Calculations on α-MoSi2 (I4/mmm) with revPBE yield an isotropic modulus of rigidity of 177 GPa, an aggregate Young's modulus of 411 GPa, an isotropic transverse contraction ratio of 0.160, a C11 of 386 GPa, a C12 of 108 GPa and a C13 of 85.9 GPa. As measured, it has a shear modulus of 164.8 GPa (tetragonal, about 95% dense, 5.991 g/cc), a Young's modulus of 420 GPa, a Poisson's ratio of 0.165 (tetragonal, about 95% dense, 5.991 g/cc), a C11 of 417 GPa, a C12 of 104.2 GPa and a C13 of 83.8 GPa. Calculations on CoSb3 (Im-3) with rev-vdW-DF2 yield an isotropic modulus of rigidity of 59.1 GPa, an aggregate Young's modulus of 145 GPa, an isotropic transverse contraction ratio of 0.226, a C11 of 188 GPa, a C12 of 37.8 GPa and a C13 of 37.8 GPa. In experiments on it, the shear modulus is 57 GPa (skutterudite, 298 K, 95% dense), the Young's modulus is 148 GPa (skutterudite, 298 K, 99% dense) and the Poisson's ratio is 0.23 (skutterudite, 298 K, 99% dense). Calculations on ferroelectric LiNbO3 (R3c) with DFT-PBEsol yield an isotropic modulus of rigidity of 65.1 GPa, an aggregate Young's modulus of 164 GPa, an isotropic transverse contraction ratio of 0.259, a C11 of 198 GPa, a C12 of 60.3 GPa and a C13 of 68.9 GPa. Experiment gives LiNbO3 (R3c) a shear modulus of 68 GPa, a Young's modulus of 170 GPa, a Poisson's ratio of 0.261 (trigonal, single crystal, 298 K, Hill average of single-crystal constants, adiabatic, ultrasonic pulse), a C11 of 203 GPa (single crystal), a C12 of 53 GPa (single crystal, constant field) and a C13 of 75 GPa (single crystal). Calculations on YbP (Fm-3m) with rVV10 yield an isotropic modulus of rigidity of 40.3 GPa, an aggregate Young's modulus of 101 GPa, an isotropic transverse contraction ratio of 0.256, a C11 of 168 GPa, a C12 of 19.6 GPa and a C13 of 19.6 GPa. When it is measured, the C11 is 270.3 GPa (NaCl structure, single crystal, Brillouin scattering) and the C12 is 150.4 GPa (NaCl structure, single crystal, Brillouin scattering). With optB86b-vdW, we obtain for fluorite-type SrCl2 an isotropic modulus of rigidity of 14.6 GPa, an aggregate Young's modulus of 38.8 GPa, an isotropic transverse contraction ratio of 0.331, a C11 of 73.9 GPa, a C12 of 20.4 GPa and a C13 of 20.4 GPa. Experiment gives it a shear modulus of 16.1 GPa (fluorite), a Poisson's ratio of 0.313 (fluorite, single crystal, 300 K, isotropic Hill average from single-crystal elastic constants, ultrasonic pulse), a C11 of 70.2 GPa and a C12 of 17.3 GPa (195 K, ultrasonic pulse echo). With B3LYP, we obtain for bixbyite In2O3 (Ia-3) an isotropic modulus of rigidity of 64.4 GPa, an aggregate Young's modulus of 170 GPa, an isotropic transverse contraction ratio of 0.321, a C11 of 246 GPa, a C12 of 114 GPa and a C13 of 114 GPa. Experiment gives In2O3 (phase not stated) a Young's modulus of 160.03 GPa (film, 298 K, crystallised by plasma bombardment at -800 V bias, on glass, 30 nm indentation depth, nanoindentation). With AM05, we obtain for AlB2-type HfB2 (P6/mmm, hexagonal) an isotropic modulus of rigidity of 259 GPa, an aggregate Young's modulus of 587 GPa, an isotropic transverse contraction ratio of 0.135, a C11 of 630 GPa, a C12 of 68.0 GPa and a C13 of 136 GPa. As measured, HfB2 (P6/mmm) has a shear modulus of 223 GPa (ceramic), a Young's modulus of 500 GPa (AlB2 type) and a Poisson's ratio of 0.12 (polycrystal). Calculations on Ti3GeC2 (P63/mmc, hexagonal) with PBE+D3 yield an isotropic modulus of rigidity of 142 GPa, an aggregate Young's modulus of 341 GPa, an isotropic transverse contraction ratio of 0.202, a C11 of 379 GPa, a C12 of 97.1 GPa and a C13 of 103 GPa. In experiments on it, the shear modulus is 142 GPa (300 K, ultrasonic pulse echo), the Young's modulus is 343 GPa (312 MAX phase) and the Poisson's ratio is 0.196 (300 K, resonant ultrasound spectroscopy). Calculations on cubic ZrBaO3 (Pm-3m, cubic) with LAK yield an isotropic modulus of rigidity of 98.2 GPa, an aggregate Young's modulus of 244 GPa, an isotropic transverse contraction ratio of 0.244, a C11 of 304 GPa, a C12 of 86.7 GPa and a C13 of 86.7 GPa. Measurements on ZrBaO3 (Pm-3m) find a shear modulus of 103 GPa (cubic perovskite), a Young's modulus of 240.5 GPa (polycrystal, 96% dense, 298 K) and a Poisson's ratio of 0.31. Calculations on grossular (Al2Ca3Si3O12) with optB88-vdW yield an isotropic modulus of rigidity of 102 GPa, an aggregate Young's modulus of 254 GPa, an isotropic transverse contraction ratio of 0.239, a C11 of 308 GPa, a C12 of 89.2 GPa and a C13 of 89.2 GPa. Experimentally, it has a shear modulus of 108.9 GPa (cubic garnet, single crystal, Brillouin spectroscopy), a Poisson's ratio of 0.24 (grossular), a C11 of 318.9 GPa (grossular garnet, single crystal, 300 K) and a C12 of 91.2 GPa (grossular, garnet, single crystal, 298 K, 99 mol% grossular). With BLYP, we obtain for FePb4Sb6S14 (P21/c, monoclinic) (remark: it relaxed far from the starting structure) an isotropic modulus of rigidity of 7.01 GPa, an aggregate Young's modulus of 17.2 GPa, an isotropic transverse contraction ratio of 0.225, a C11 of 19.5 GPa, a C12 of 6.1 GPa and a C13 of 10.4 GPa. Calculations on K2HgC4N4 (Fd-3m, cubic) with vdW-DF2 yield an isotropic modulus of rigidity of 2.08 GPa, an aggregate Young's modulus of 6.01 GPa, an isotropic transverse contraction ratio of 0.442, a C11 of 21.5 GPa, a C12 of 15.3 GPa and a C13 of 15.3 GPa. Calculations on Ni3P (I-4, tetragonal) with HSE06+D3 yield an isotropic modulus of rigidity of 87.1 GPa, an aggregate Young's modulus of 231 GPa, an isotropic transverse contraction ratio of 0.327, a C11 of 321 GPa, a C12 of 187 GPa and a C13 of 161 GPa. With PBE+D3, we obtain for Be4Si2O9H2 (Cmc21, orthorhombic) an isotropic modulus of rigidity of 75.6 GPa, an aggregate Young's modulus of 167 GPa, an isotropic transverse contraction ratio of 0.104, a C11 of 208 GPa, a C12 of 5.6 GPa and a C13 of 21.8 GPa. With r2SCANh, we obtain for chalcopyrite ZnSnP2 (I-42d) an isotropic modulus of rigidity of 44.6 GPa, an aggregate Young's modulus of 112 GPa, an isotropic transverse contraction ratio of 0.254, a C11 of 115 GPa, a C12 of 55.4 GPa and a C13 of 55.7 GPa. With DFT-r2SCAN, we obtain for geikielite (MgTiO3) (R-3) an isotropic modulus of rigidity of 95.1 GPa, an aggregate Young's modulus of 242 GPa, an isotropic transverse contraction ratio of 0.274, a C11 of 345 GPa, a C12 of 145 GPa and a C13 of 91.5 GPa.